When rhombohedral Ca3SiO5 (R3m) (ε = +1% along [0001], all other strain components zero) is calculated with PBEsol (remark: without LO-TO splitting), the highest zone-center phonon frequency is 935 cm-1. When YScSi2O7 (C2) is calculated with PBEsol, the transverse speed of sound in a polycrystal is 4.125 km/s and the elastic Debye temperature is 598.1 K. Experimentally, unstrained ZnGeP2 (I-42d) has a highest zone-centre phonon of 399 cm⁻¹ (optical phonon spectroscopy). We ran PBEsol on chalcopyrite ZnGeP2 (I-42d) (-0.5% (001) biaxial strain) (remark: without LO-TO splitting) and found that its highest zone-center phonon frequency is 389 cm-1. When ordered Mg0.5Zn0.5S (Cm) is calculated with LDA (remark: doubtful: it includes the strain energy of another functional's geometry), the formation energy is -1.19 eV/atom. In the lab, ZnGa2Se4 (defective stannite, I-42m) shows a band gap of 2.32 eV (single crystal, 298 K, optical absorption). We ran HSE06 on ZnGa2Se4 (P-42m) and found that its calculated smallest direct gap is 2.148 eV. We ran PBEsol on Sc2AuAl3 (R-3m) and found that its elastic constant C33 is 213.1 GPa, its elastic constant C44 is 64.69 GPa, its Drude plasma energy (mean over directions) is 4.620 eV, its Drude plasma energy (in the basal plane) is 4.355 eV, its Drude plasma energy (along c) is 5.108 eV and its resistivity times mean free path, ρλ (mean over directions) is 10.40 10⁻¹⁶ Ω m². We ran HISS on IrRh3 (I4/mmm) and found that its calculated band gap is 0.00 eV. When NbAu4 (I4/m) is calculated with HSE06, the formation energy is 0.01 eV/atom. We ran PBEsol on Rb2AuCl (R3m) and found that its elastic Debye temperature is 112.6 K. When ordered GaP0.5Sb0.5 (R3m) (-2.4% (0001) biaxial strain) is calculated with r2SCAN, the lattice constant a is 4.003 Å, the lattice constant c is 40.66 Å, the density is 5.159 g/cm³, the mean distance to the nearest neighbour is 2.435 Å, the shortest distance from Sb to its first shell of neighbours is 2.539 Å and the longest distance from Sb to its first shell of neighbours is 2.646 Å. When Cd2SnGeN4 (I-4) (on the lattice of Zn2SnGeN4) is calculated with PBEsol (remark: doubtful), the static dielectric constant is 11.2. When Pd2AuSn (Fm-3m) is calculated with SevenNet-0 (machine-learned potential), the lowest optical phonon at the zone centre (negative if imaginary) is 69.22 cm⁻¹. As measured, unstrained ZnO (P63mc) has a highest zone-centre phonon of 551.7 cm⁻¹ (single crystal, 10 K, inelastic neutron scattering). We ran MACE-MPA-0 (machine-learned potential) on wurtzite ZnO (P63mc) (+2.4% biaxial strain in the (10-10) plane) (remark: without LO-TO splitting) and found that its highest zone-center phonon frequency is 487 cm-1. Experimentally, unstrained Ni3Al (Cu3Au type, Pm-3m) has a band gap of 0 eV (a metal, no gap). When L12 Ni3Al (-0.8% (001) biaxial strain) is calculated with MS0, the calculated band gap is 0.00 eV. When NaGaAs (C2/m) (+3.38% shear strain between [001] and [010]) is calculated with HSE06, the lowest optical phonon at the zone centre (negative if imaginary) is 83.28 cm⁻¹. When Cd2BeS2Te (I-4m2) is calculated with HSE06, the calculated smallest direct gap is 1.694 eV.